We ran DFT (PBEsol) on ordered Cd0.875Zn0.125Se (P3m1) and found that its electron effective mass m* is 0.06 m0. When dicopper selenide (Cu2Se) (R-3m) is calculated with PBE+D3, the volume is 19.9 A^3/atom. When Cu2Se (F-43m) is measured, the volume is 16.60 Å³/atom (diffraction). We ran PBE+D3(BJ) on Ga2AlB3As6 (Amm2) and found that its formation energy per atom is 0.71 eV atom⁻¹. We ran DFT (PBEsol) on ordered GeS0.2Se0.8 (Immm) and found that its computed VBM–CBM gap is 0.00 eV. When zirconium(III) nitride (ZrN) (F-43m) is calculated with PW91, the DOS near EF (about ±0.2 eV) is 0.364 states/eV per atom and the mean Fermi velocity ⟨vF⟩ is 6.454 10⁵ m/s. We ran MACE-MPA-0 (machine-learned potential) on Zn2BiBr (R-3m) (remark: doubtful: it relaxed to a cell whose proportions differ from the given one's by over 8%) and found that its volume is 24.9 A^3/atom. We ran revPBE on CaCrO4 (I41/amd) (remark: doubtful) and found that its orientationally averaged effective hole mass (harmonic average) is 5.334 m0. We ran r2SCAN meta-GGA on AlB5N6 (P-62m) (-1.5% uniaxial strain along [1-100]) and found that its electron effective mass m* is 0.73 m0. We ran HSE03 on InSb3STe2Se3 (Cm) and found that its computed lowest direct bandgap is 0.792 eV. When FeSi-type RuGe (under 2 GPa pressure) is calculated with DFT-LDA, the volume is 13.7 A^3/atom. We ran MACE-MPA-0 (machine-learned potential) on IrCo2CuAl2 (P-4m2) (remark: not the ground state) and found that its lowest zone-centre optic mode frequency (negative when imaginary) is -39.36 cm⁻¹. We ran DFT (PBE) on ilmenite-type lithium metatantalate and found that its ρ is 6.781 g/cm³, its average nearest-neighbour interatomic distance is 1.973 Å, its a-axis lattice constant is 5.258 Å, its c-axis lattice parameter is 14.48 Å and its ⟨d⟩ from the Ta site to its 3 NNs is 1.926 Å. When LiTaO3 (trigonal, R3c) is measured, the density is 7.45 g/cm³ (single crystal, 298 K). We ran PBEsol+U on Sr2HfNbO6 (P4/mmm) and found that its DOS near EF (about ±0.2 eV) is 0.226 states/eV per atom. We ran DFT (PBE) on ordered Ga0.5Al0.5P (P3m1) (-0.75% [11-20] uniaxial strain) and found that its orientationally averaged effective hole mass (harmonic average) is 0.312 m0, its strain energy is 0.506 meV atom⁻¹ and its σ_uniaxial (tensile > 0) is -0.984 GPa. We ran HSE06 hybrid DFT on Cs2SnBr3I3 (Fmm2) (biaxially strained by +2.25% in the (001) plane, cell otherwise fixed) and found that its computed VBM–CBM gap is 1.52 eV. Experimentally, unstrained Cs2SnBr3I3 (cubic, Fm-3m) has a band gap of 1.43 eV. When SnGe4SiN8 (C2/m) (-1.2% biaxial strain in the (010) plane) is calculated with DFT (PBE), the a-axis lattice constant is 10.12 Å, the b is 5.932 Å, the c-axis lattice parameter is 5.882 Å, the ρ is 6.309 g/cm³, the average nearest-neighbour interatomic distance is 1.937 Å and the shortest Sn–neighbor distance in the first coordination shell is 2.090 Å. When NbWCo4 (F-43m) is calculated with r2SCAN meta-GGA (remark: doubtful: it includes the strain energy of another functional's geometry), the formation energy per atom is 0.05 eV atom⁻¹. We ran DFT (PBEsol) on Sb (P63/mmc) (remark: without LO-TO splitting) and found that its highest-frequency Γ mode without LO–TO splitting is 78 cm⁻¹. Measurements on Sb (rhombohedral beta-antimony, R-3m) find a highest zone-centre phonon of 150.1 cm⁻¹ (Raman microscopy). When InB5N3P3 (Amm2) is calculated with PBE+D3(BJ), the computed VBM–CBM gap is 0.43 eV. When NaLi2CuTiSe4 (P-42m) (biaxial ε∥ = -3%, (001) plane) is calculated with HSE06 hybrid DFT, the computed VBM–CBM gap is 2.65 eV. When ScBa2BiO6 (Cmmm) (constrained to the ScPb2BiO6 lattice) is calculated with LAK, the computed VBM–CBM gap is 0.00 eV. When NaGdO2 (I4_1/amd) (biaxial ε∥ = +2%, (001) plane) is calculated with PET-OMat-S (machine-learned potential) (remark: without LO-TO splitting), the highest-frequency Γ mode without LO–TO splitting is 400 cm⁻¹. We ran DFT (PBE) on rock-salt hafnium(III) nitride and found that its volume is 11.6 A^3/atom. When HfN (Fm-3m) is measured, the volume is 11.53 Å³/atom (diffraction). When Ga2NP (P3m1) (biaxial ε∥ = +1.5%, (0001) plane) is calculated with DFT (PBEsol), the a-axis lattice constant is 3.566 Å, the c-axis lattice parameter is 17.21 Å, the ρ is 4.848 g/cm³, the average nearest-neighbour interatomic distance is 2.093 Å, the shortest P–neighbor distance in the first coordination shell is 2.258 Å and the maximum first-shell P–neighbour separation r_max is 2.364 Å. We ran MACE-MPA-0 (machine-learned potential) on TiHfCN (R3m) (+3.6% [0001] uniaxial strain) and found that its strain energy is 16.95 meV atom⁻¹ and its σ_uniaxial (tensile > 0) is 13.64 GPa. When alpha-NiS (P63/mmc) is calculated with DFT-LDA, the lowest zone-centre optic mode frequency (negative when imaginary) is 90.65 cm⁻¹. We ran WC on LuN (Fm-3m) (+1.6% biaxial strain in the (001) plane) and found that its DOS near EF (about ±0.2 eV) is 0.038 states/eV per atom. We ran PBE+D3(BJ) on elemental bismuth (Bi) (P6_3/mmc) and found that its volume is 30.2 A^3/atom. Experimentally, Bi (R-3m) has a volume of 35.38 Å³/atom (diffraction). We ran DFT-LDA on Au (Fm-3m) (at 2.5 GPa) and found that its DOS near EF (about ±0.2 eV) is 0.278 states/eV per atom and its mean Fermi velocity ⟨vF⟩ is 13.52 10⁵ m/s. When ordered Ge0.75Si0.25 (C2/m) (biaxially strained by -3% in the (001) plane, cell otherwise fixed) is calculated with DFT (PBEsol), the average nearest-neighbour interatomic distance is 2.370 Å, the shortest Si–neighbor distance in the first coordination shell is 2.332 Å and the maximum first-shell Si–neighbour separation r_max is 2.386 Å. We ran mBJ on GeTeO4 (Cmmm) and found that its orientationally averaged effective hole mass (harmonic average) is 0.648 m0. When magnesium titanium trioxide perovskite (Pnma) is calculated with r2SCAN meta-GGA, the relative total energy (C2/m phase taken as zero) is -6.32 meV atom⁻¹.